| Compound | Symmetry | Theory | Mean atomic volume [A^3/atom] | measured |
|---|---|---|---|---|
| PdZn | Pmmn | PBEsol | 14.0 | PdZn (P4/mmm): volume 14.06 Å³/atom (diffraction) |